Crystal  Space group  Case  Theory  Remark  Result  experiment
HfZr₂O₆  C2, #5  -1.2% uniaxial strain parallel to [100]  PBEsol  -  longest distance from O to its first shell of neighbours 1.958 Å; mean transverse strain 0.461 %  -
Ge2COS  Cc  -1.5% biaxial strain in the (001) plane  PBE  -  hole mass (harmonic mean over directions) 1.688 m_e; energy relative to the unstrained cell 3.204 meV/atom; mean in-plane stress, positive in tension -1.805 GPa  -
WMoS₄  -  2D sheet, biaxially strained in plane by +1%  r²SCAN  -  ionization energy 5.95 eV  -
Zn5SSe2Te2  Imm2  -1.6% uniaxial strain along [100]  PBEsol  -  volume 23.7 Å³/atom  -
SnSi₃Ge₄  Cm, #8  -  PET-MAD-S 1.6 (machine-learned potential)  -  energy of formation 0.07 eV/atom  -
Sb2SeTe2  -  sheet  HSE06@PBE  doubtful: the step to a band edge, which was taken from another method's bands, may not hold here  calculated band gap 1.21 eV  -
LiGaSSe  I2₁2₁2₁, #24  -  SevenNet-0 (machine-learned potential)  -  energy of formation -0.97 eV/atom  -
Al2TaVO8  P2  -  PET-OMAD-S (machine-learned potential)  -  lowest optical phonon at the zone centre (negative if imaginary) 134.4 cm⁻¹  -
BaLuO2I  Cmcm  -  r2SCAN+D3(BJ)  -  volume 24.4 Å³/atom  -
VNb3N4  R-3m  at 8 GPa  PBE  -  calculated band gap 0.00 eV  -
InAlN₂  P4/mmm, #123  -  PBEsol  -  density 6.597 g/cm³; mean distance to the nearest neighbour 2.202 Å; lattice constant a 3.115 Å; lattice constant c 4.406 Å; mean distance from the In site to its 6 nearest neighbours 2.203 Å  -
δ-Al₃Ni₂  -  -  PBEsol  doubtful: it includes the strain energy of another functional's geometry  energy of formation -0.61 eV/atom  formation enthalpy = -282.6 kJ/mol (δ)
HfWCrC3  P3m1  -  PBE  -  net moment 0.32 μB/atom  -
BiFeO3  P4mm  -  PBEsol  not the ground state  density of states within about 0.2 eV of the Fermi level 0.309 states/eV per atom; spin polarisation near the Fermi level -31.31 %; largest spin moment on one atom 3.752 μB  BiFeO3 (rhombohedrally distorted perovskite, R3c): ordered moment = 4.11 μB (single crystal, for Fe)
MgCd₃Se₄  Amm2, #38  -  PET-MAD-S 1.6 (machine-learned potential)  -  volume 28.2 Å³/atom  -
Mo  -  -  LDA  -  density of states within about 0.2 eV of the Fermi level 0.627 states/eV per atom; mean Fermi velocity 8.043 10⁵ m/s; shear modulus (Hill average) 126.1 GPa; Young's modulus (Hill average) 330.5 GPa; elastic constant C11 507.7 GPa; elastic constant C12 182.7 GPa  shear modulus = 126 GPa (bcc), Young's modulus = 317 GPa (bcc, 293 K), C11 = 440.8 GPa (bcc, single crystal, 298 K), C12 = 173 GPa (bcc)